First-principles data

compound; symmetry; system; method; remark; result; lab value
In2Ga3P4As; R3m; -; rSCAN; doubtful: it includes the strain energy of another functional's geometry; heat of formation -0.4 eV/atom; -
monoclinic Ba4CoAu; C2/m; -; LDA; -; atomic volume 38 Å³/atom; -
cubic MnRhCoGe; F-43m; uniaxially strained by +2% along [111]; AM05; -; magnetic moment per atom 1.2 μ_B/atom; MnRhCoGe (LiMgPdSn-type (Y-type) cubic Heusler, F-43m): saturation moment per atom = 1.225 μB (5 K, vibrating sample magnetometry up to 50 kOe)
tetragonal HfOs4Zn2Ge; P4/mmm; -; r2SCAN; -; "c33 340.4 GPa; c44 142.3 GPa; isotropic Poisson ratio (VRH) 0.309; longitudinal wave velocity of the polycrystalline aggregate 4.870 km/s; transverse sound velocity vt of the polycrystalline aggregate 2.562 km/s; Debye temperature from elastic wave velocities 349.7 K"; -
triclinic C6H11NSe5; P1; -; r2SCAN+D3(BJ); doubtful; harmonic mean of the directional hole effective masses 3.461 m₀; -
tetragonal Sc2NiAg; P4/mmm; -; TM; -; "density of states N(E) averaged over approximately EF ± 0.2 eV 0.716 states/eV per atom; avg. Fermi velocity vF 4.959 10⁵ m/s"; -
triclinic In2GaBNP3; P1; -2% biaxial strain parallel to (010); HSE06; -; "cell parameter a 5.168 Å; b-axis lattice constant 5.354 Å; lattice parameter c 6.000 Å; theoretical density 5.099 g/cm^3; mean NN distance 1.943 Å; distance from indium to the closest atom in its first coordination shell 2.187 Å"; -
tetragonal HfTa2Fe3; P4/mmm; -; PBEsol+SOC; -; magnetic moment per atom 0.3 μ_B/atom; -
Ti3NiS6; R-3; -0.8% biaxial strain in the (0001) plane; PBEsol; -; atomic volume 16 Å³/atom; unstrained Ti3NiS6 (R-3): volume = 16.95 Å³/atom (diffraction)
trigonal ordered Hf0.5Zr0.5Ni2; P-3m1; -; PBEsol; -; lowest Γ-point phonon frequency excluding acoustic modes (imaginary reported as negative) 64.21 cm-1; -
cubic Y4P3Bi; Pm-3m; under an applied pressure of 0.5 GPa; SOGGA; -; atomic volume 24 Å³/atom; -
trigonal Ni2AuSn2; P3m1; -; RPA@r2SCAN; -; heat of formation -0.2 eV/atom; -
orthorhombic PtPdSi2; Pmc21; -; LAK; -; density of states N(E) averaged over approximately EF ± 0.2 eV 0.250 states/eV per atom; -
tetragonal CaAuCd3; I4mm; -; LDA; doubtful: it includes the strain energy of another functional's geometry; heat of formation -0.4 eV/atom; -
trigonal ordered Mg0.5Cd0.25Zn0.25S; P3m1; -; MACE-MPA-0 (machine-learned potential); -; "polycrystalline shear modulus in the Voigt-Reuss-Hill approximation 19.86 GPa; Hill-averaged Young's modulus 53.30 GPa; c11 84.18 GPa; c12 45.92 GPa; c13 37.04 GPa; c33 96.81 GPa"; -
trigonal SnPt2S3Se3; P3m1; -2.4% biaxial strain parallel to (0001), zero out-of-plane strain; rVV10; -; calculated band gap 0.3 eV; -